Task: estimate the RPA result for aragonite-type SrCO3 (r²SCAN-relaxed geometry) (remark: Reuss's bound; only a stand-in for this quantity).
Answer: K_0 63 GPa
Experimentally, it has a bulk modulus of 59 GPa (strontianite (aragonite type), single crystal, 298 K, adiabatic, aggregate from single-crystal stiffnesses, Brillouin spectroscopy).

Task: estimate the RPBE result for Si.
Answer: TO phonon wavenumber at the Brillouin zone centre 499 cm^-1 and LO phonon frequency at Γ 499 cm^-1
In experiments on Si (Fd-3m), the zone-centre TO phonon is 520 cm⁻¹ (diamond, single crystal, Raman) and the zone-centre LO phonon is 508 cm⁻¹ (diamond, 290 K).

Task: estimate the BEEF-vdW result for alpha-Bi2O3.
Answer: formation energy from the elements -1.2 eV/atom
In experiments on it, the formation enthalpy is -577.4 kJ/mol (298 K).

Task: estimate the r²SCAN+rVV10 result for C14 Ru2Gd.
Answer: formation energy from the elements -0.3 eV/atom
As measured, it has a formation enthalpy of -65.1 kJ/mol (powder, direct synthesis calorimetry).

Task: estimate the HSE06 hybrid DFT result for ZnB12O24H10 (P21/c, monoclinic) (r2SCAN+rVV10 optimized structure).
Answer: computed E_g^dir 7.94 eV

Q: What does r2SCAN meta-GGA give for CdCeCsSe3 (Cmcm, orthorhombic)?
A: The formation energy from the elements is -1.6 eV/atom.

Task: estimate the BEEF-vdW result for B20 CoSi (P213).
Answer: cell parameter a 4.436 Å
As measured, it has a = 4.444 Å (cubic).

Task: estimate the rVV10 result for C40 VSi2 (P6422, hexagonal).
Answer: average volume per atom 13 Å3/atom
In the lab, VSi2 (P6422) shows a volume of 12.82 Å³/atom (diffraction).